Computed values

* orthorhombic Fe₂Ni in Immm, orthorhombic: PBEsol magnetic moment 1.93 Bohr magnetons per atom
* Nb3Mo13 in Amm2: HSE06 calculated electronic band gap 0.00 eV
* monoclinic Ga₄NP₂As in Cm, monoclinic: PBEsol mean atomic volume 18.1 Å³/atom
* tetragonal titanium tritelluride (TiTe₃) in P4/mmm, tetragonal: revTPSS magnetic moment 0.52 Bohr magnetons per atom
* cubic scandium dioxide (ScO₂) in Fm3̄m, cubic: PBEsol DOS within ~0.2 eV of E_F 1.030 states/eV per atom, mean carrier speed at the Fermi energy 2.791 10⁵ m/s, E − E(C2/m) 349.5 meV/atom
* InGaMgO4 in R3m: PBEsol E_f -2.07 eV/atom
* trigonal TaNbSSe₃ in P3̄m1, trigonal, at 8 GPa: rVV10 C33 155.4 GPa, C44 8.75 GPa, Poisson's ratio (Voigt–Reuss–Hill average) 0.365
* tetragonal Fe₄Ir in I4/m, tetragonal: PBEsol+DMFT maximum long-time d-shell magnetic moment in the paramagnetic phase 1.975 Bohr magnetons, largest instantaneous d-shell moment m_inst 2.445 Bohr magnetons
* tetragonal MgAgP in P4/nmm, tetragonal: HSE06 (remark: without LO-TO splitting) highest-frequency Γ mode without LO–TO splitting 333 1/cm
* cubic Li₄HF₃ in Pm3̄m, cubic, -1.5% uniaxial strain along [111]: r²SCAN (remark: doubtful: the differences between the cells may be largely numerical noise or rounding) hole effective mass m_h* harmonically averaged over directions 2.055 m₀
* rhombohedral CaGeC₂O₆ in R3̄, rhombohedral, on the lattice of CaSnC2O6: r²SCAN average nearest-neighbor distance 1.524 angstrom, Ge-site bond length averaged over the 6 nearest neighbours 2.424 angstrom
* orthorhombic strontium zirconate (SrZrO₃) in Pnma, orthorhombic, -1.2% uniaxial strain along [100]: CAM-B3LYP mean atomic volume 13.8 Å³/atom; vs expt.: unstrained SrZrO3 (Pnma): volume = 13.79 Å³/atom (diffraction)